Crystal & Space group & System & Theory & Remark & Result & experimental value \\
\hline
rhombohedral CNTi$_2$ & R$\bar{3}$m, #166 & Pb dopant on a Ti site, 1-in-14 replacement & DFT-PBE & - & lattice constant a 3.076 Å; lattice constant c 15.10 Å; mean distance from the doped site to its 6 nearest neighbours 2.303 Å; change in volume per atom 4.346 % & - \\
monoclinic AlAs$_3$Ga$_2$ & Cm, #8 & neutral Cu in an interstitial position, biaxial ε$_∥$ = -1.6% in (10$\bar{1}$0) ({211} in cubic indices), 24 atoms/cell, μ$_i$ from the pure elements & AM05 & doubtful: it includes the strain energy of another functional's geometry & formation energy 1.72 eV & - \\
rhombohedral BrClK$_2$O$_6$ & R3m, #160 & I dopant on a Cl site, 1-in-4 replacement & DFT (LDA) & doubtful: it includes the strain energy of another functional's geometry & substitution energy 0.31 eV & - \\
rhombohedral Au$_2$BiInSb$_2$ & R3m, #160 & (11$\bar{2}$0)-oriented surface, 7.0 Å thin film & DFT-PBE & - & work function 4.30 eV & - \\
hexagonal ordered In$_{0.5}$Ga$_{0.5}$S & P6$_3$mc, #186 & neutral In vacancy defect, in-plane strain: +1.5% biaxial, plane: (0001), cell size: 32 atoms, μ$_i$ = μ$_i$(pure element) & MACE-MPA-0+D3(BJ) (machine-learned potential) & - & formation energy 2.93 eV & - \\
Ba2FeNbO6 & P4/mmm & Cl substituting for O (next to 1 Fe and 1 Nb), 8.33% Cl & DFT-PBEsol & not the ground state & density of states within about 0.4 eV of the Fermi level 0.236 states/eV per atom; spin polarisation near the Fermi level -60.45 %; net spin moment of the cell 7.717 μB; largest spin moment on one atom 3.426 μB & - \\
Mo3Al & Immm & - & PET-MAD-S 1.6 (machine-learned potential) & - & volume 15.5 Å³ per atom & - \\
cubic BaO$_3$Re & Pm$\bar{3}$m, #221 & Bi dopant on a Re site, 25% Bi doping & DFT (r2SCAN) & - & lattice constant a 4.152 Å; mean distance from the doped site to its 6 nearest neighbours 2.230 Å; change in volume per atom 9.161 % & - \\
simple cubic Ge & - & - & DFT-PBE & - & density of states within about 0.4 eV of the Fermi level 0.460 states/eV per atom & - \\
Z-phase CrNNb & - & (100)-oriented surface, 6.0 Å thin film & RPBE & doubtful & density of states within about 0.2 eV of the Fermi level 0.804 states/eV per atom & - \\
monoclinic ordered Cd$_{0.5}$Zn$_{0.5}$Te & Cm, #8 & (010)-oriented surface, 4.4 Å thin film & DFT-PBE & - & electron affinity 3.17 eV & - \\
MoAl5 & P6322 & - & DFT-PBE & - & volume 15.5 Å³ per atom & volume = 15.43 Å³/atom (diffraction) \\
orthorhombic ordered Hf$_{0.5}$Ti$_{0.5}$O$_2$ & P2$_1$2$_1$2, #18 & neutral O vacancy defect (next to 1 Hf and 2 Ti), 24-atom host supercell & DFT-PBEsol & - & mean outward shift of the defect site's first shell of neighbours 0.075 Å; largest shift of a host atom 0.139 Å & - \\
monoclinic ordered In$_{0.2}$Ga$_{0.8}$P & Cm, #8 & - & DFT (LDA) & - & calculated smallest direct gap 1.270 eV & - \\
InGaS3 & Cc & (010) surface, 6.7 Å film & DFT-PBEsol & - & electron affinity 4.78 eV & - \\
orthorhombic Ca$_2$MgPdZn & Imm2, #44 & (100)-oriented surface, 8.7 Å thin film & PET-MAD-S 1.6 (machine-learned potential) & - & surface energy 0.85 J/m² & - \\
Nowotny–Juza LiPZn & - & - & DFT-PBEsol & doubtful & static dielectric constant 15.2 & static permittivity = 9.6 (zincblende) \\
rhombohedral O$_{12}$Sc$_4$Ti$_3$ & R$\bar{3}$, #148 & - & rigid-ion Morse (force field) & - & volume 11.0 Å³ per atom & - \\
monoclinic Hf$_2$S$_6$Zr & C2/m, #12 & free-standing 2D crystal, 1-layer-thick film & PBE+D3(BJ) & - & cleavage energy 0.39 J/m² & - \\
orthorhombic Al$_2$CO & Ima2, #46 & - & PET-OMat-S (machine-learned potential) & - & volume 11.6 Å³ per atom & - \\
monoclinic IrSi$_2$Ti & P2$_1$/m, #11 & - & DFT-PBE & - & volume 14.5 Å³ per atom & - \\
trigonal Ga$_2$In$_2$SSe$_3$ & P3m1, #156 & Cd dopant on a Ga site (site 2 of 2), 1-in-8 replacement & PBE+D3(BJ) & doubtful: the moment doesn't fit the electron count, so bands are partly filled on this k-mesh & net spin moment of the cell 0.555 μB; largest spin moment on one atom 0.032 μB & - \\
rock-salt ScN & Fm-3m & Zr substituting for Sc, 1 in 16 & DFT-PBE & - & lattice constant a 4.514 Å; mean distance from the doped site to its 6 nearest neighbours 2.242 Å; change in volume per atom 0.263 % & - \\
CaPbS2 & R-3m & (11-20) surface, 8.1 Å film & HSE06@PBE & - & calculated smallest direct gap 2.551 eV & - \\